rhombohedral PbVF6 (lead vanadium fluoride) (No. 166)
functional: GAM
volume: 13.8 Å³ per atom

tetragonal CaCuFeP2 (calcium copper iron phosphide) (No. 119)
functional: vdW-DF2
remark: not the ground state; doubtful: it relaxed to a cell whose proportions differ from the given one's by over 8%
volume: 17.6 Å³ per atom

Hg2ZnSb2 (P3m1), -1% biaxial strain in the (0001) plane
functional: PET-OMAD-S (machine-learned potential)
volume: 24.8 Å³ per atom

SiH4 (C2/c)
functional: rev-vdW-DF2
volume: 12.5 Å³ per atom

cubic CaCu3O4 (calcium copper oxide) (No. 223)
functional: GGA-PBEsol
volume: 10.5 Å³ per atom

orthorhombic Ba-Ir-Pt-In compound Ba2IrPtIn4 (No. 38)
functional: GGA-PBEsol
volume: 25.6 Å³ per atom

MgCu2SiSe4 (Pmn21)
functional: r2SCAN meta-GGA
volume: 21.9 Å³ per atom
experiment: volume = 21.98 Å³/atom (293 K, diffraction)

rhombohedral Hg2Pb3SSe4 (No. 160)
functional: r2SCAN meta-GGA
volume: 26.5 Å³ per atom